Calculated properties

Q: What does GAM give for CsK2BiF6 [R3] (at 6 GPa)?
A: The calculated bandgap energy is 4.85 eV.

Q: What does HSE12s give for Zn2WTi3 [P4/mmm]?
A: The calculated bandgap energy is 0.00 eV.

Task: estimate the PET-OMAD-S (machine-learned potential) result for VIr2Rh [P4/mmm].
Answer: highest Γ-point phonon frequency of the simulation cell 251.4 cm⁻¹ and alloy formation enthalpy from the Pm-3m parent compounds VIr3 and VRh3 -5.041 meV atom⁻¹

Q: What does hybrid DFT (HSE06) give for SrPbTeO6 [P312] (+3% shear strain between [0001] and [11-20])?
A: The calculated Eg (direct) is 3.443 eV.

Q: What does PET-OMAD-S (machine-learned potential) give for InTlCaBr3Cl [Cm]?
A: The bulk modulus B is 11 GPa.

Q: What does MACE-MPA-0 (machine-learned potential) give for Zr2Ge [I4/mcm]?
A: The formation energy is -0.74 eV per atom.

Q: What does PET-OMat-S (machine-learned potential) give for rhombohedral V2O3 (biaxial ε∥ = -1%, (11-20) plane) (remark: doubtful: it relaxed to a cell whose proportions differ from the given one's by over 8%)?
A: The volume per atom is 10.6 A^3/atom.
Measurements on unstrained V2O3 (R-3c) find a volume of 9.91 Å³/atom (diffraction).

Q: What does r2SCAN+SOC give for Fe2Sr2OS2Cl2 [I4/mmm] (uniaxial [001] strain of +2%)?
A: The DOS near EF (about ±0.2 eV) is 0.314 states/eV per atom, the largest atomic spin magnetic moment is 3.575 μB and the maximum absolute site-resolved orbital moment m_orb is 0.041 μB.